DFT-PBEsol gives Rb$_2$SSb$_2$Se$_2$Te [#1] an incompressibility of 13 GPa. DFT-r2SCAN gives Ti3Sn [Cmcm] an a-axis lattice constant of 5.732 Å, a lattice parameter b of 10.50 Å, a c lattice constant of 4.735 Å, a crystal density of 6.117 g/cm3 and an average nearest-neighbor distance ⟨d$_{NN}$⟩ of 2.818 Å. As measured, it has a = 5.87, b = 10.37, c = 4.76 Å (93 K, powder X-ray diffraction, on the paper's own axes). As measured, Ti3Sn (P63/mmc) has a density of 6 g/cm³. RS-DDH gives As$_2$CaZn$_2$ [#164] a theoretical band gap of 1.0 eV. B3LYP predicts that tetradymite Bi$_2$STe$_2$ has a theoretical band gap of 1.2 eV. Experiment gives it a band gap of 0.22 eV (polycrystal, from the Seebeck coefficient against temperature). rev-vdW-DF2 gives BaAg2HfSe2S2 [C2] an atomic volume of 26 Å³/atom. evGW0@r2SCAN gives CdF$_6$SrZn [#149] a theoretical band gap of 8.6 eV. r2SCAN+D3(BJ) predicts that AsBi$_3$Se$_2$Te$_4$ [#8] (remark: without LO-TO splitting) has a highest optical phonon frequency at Γ of 184 cm-1. DFT-r2SCAN gives AgAlSiSe4 [I-4] (-2% uniaxial strain along [001]) a mean lateral strain ε$_{lat}$ of 0.875 %. WC gives BIMg$_2$N$_2$ [#15] a formation energy of -1.1 eV/atom. r2SCAN+rVV10 predicts that Ni$_2$PdSc$_9$ [#71] has a formation energy of -0.3 eV/atom. DFT-r2SCAN gives Cd$_2$SSe$_3$Sn$_2$ [#160] an a-axis lattice constant of 4.107 Å, a c lattice constant of 40.08 Å, a crystal density of 6.223 g/cm3 and an average nearest-neighbor distance ⟨d$_{NN}$⟩ of 2.871 Å. DFT-r2SCAN gives Ba$_2$CaO$_3$ [#71] (on the lattice of Ba2SrO3) a theoretical band gap of 2.6 eV. rVV10 gives rocksalt cadmium oxide a theoretical band gap of 0.0 eV. Experiment gives it an optical gap of 2.3 eV (undoped). DFT-PBEsol predicts that Na3AgF3Br [Pm-3m] has an atomic volume of 17 Å³/atom. OFR2 predicts that Ba2TaO4 [I4/mmm] has an atomic volume of 16 Å³/atom. DFT-r2SCAN gives La4CuIn3 [Pmm2] (-0.5% uniaxial strain along [010]) an atomic volume of 31 Å³/atom. MACE-MPA-0 (machine-learned potential) gives Ni$_2$P$_2$Ta [#164] (remark: without LO-TO splitting) a highest optical phonon frequency at Γ of 348 cm-1. DFT-r2SCAN gives AlLi$_2$Se$_4$Tl [#82] a lowest ω$_{opt}$(Γ) (< 0 if imaginary) of 60.16 cm-1, a direction-averaged optical dielectric constant of 5.860 and a long-wavelength index of refraction (isotropic average) of 2.421. PET-OMAD-S (machine-learned potential) gives HfNb$_2$P$_6$Sc$_3$ [#12] (remark: without LO-TO splitting) a highest optical phonon frequency at Γ of 385 cm-1. DFT-PBEsol predicts that AsMg$_2$Na$_2$Sb [#99] (remark: without LO-TO splitting) has a highest optical phonon frequency at Γ of 292 cm-1. DFT (LDA) gives WMn2 [Fd-3m] a theoretical band gap of 0.0 eV. MACE-MPA-0 (machine-learned potential) gives Ca$_2$Co$_3$FeP$_2$Si$_2$ [#5] a formation energy of -0.8 eV/atom. optB88-vdW predicts that Ca$_2$LaO$_6$Ta [#148] (at 10 GPa) has an atomic volume of 14 Å³/atom. OFR2 gives AlNbZn$_2$ [#123] a D(E) averaged from about 0.2 eV below to about 0.2 eV above E$_F$ of 0.227 states/eV per atom and a ⟨v$_F$⟩ of 6.752 10⁵ m/s. DFT-HSE06 gives GeO$_8$Ti$_3$ [#47] a theoretical minimum vertical band gap of 3.116 eV. rMS-RPBEl predicts that F$_4$Tl$_2$V [#139] (remark: doubtful: it includes the strain energy of another functional's geometry) has a formation energy of -2.0 eV/atom. DFT-HSE06 gives CuGa$_6$Ti$_3$Zn$_2$ [#12] a theoretical band gap of 0.0 eV. LC-ωPBE gives AgAsLu$_2$Se$_2$ [#119] a theoretical minimum vertical band gap of 7.179 eV. r2SCAN+D4 predicts that BeMgTe$_4$Zn$_2$ [#160] (-0.8% biaxial strain in the (10-10) plane) has a theoretical minimum vertical band gap of 2.265 eV. DFT-PBEsol gives Mg$_2$NiPd [#225] (on the lattice of Mg2NiCu) a D(E) averaged from about 0.2 eV below to about 0.2 eV above E$_F$ of 0.512 states/eV per atom, a ⟨v$_F$⟩ of 5.754 10⁵ m/s, a largest atomic spin magnetic moment of 0.000 μ_B, an intraband plasma frequency ω$_p$ (isotropic average) of 6.653 eV and a ρ × λ (directional average) of 7.863 10⁻¹⁶ Ω m². WC predicts that BaIr$_2$Ni [#160] (remark: doubtful: it includes the strain energy of another functional's geometry) has a formation energy of -0.1 eV/atom. HSEsol+SOC gives GaIn$_3$La$_4$ [#166] a D(E) averaged from about 0.2 eV below to about 0.2 eV above E$_F$ of 0.350 states/eV per atom.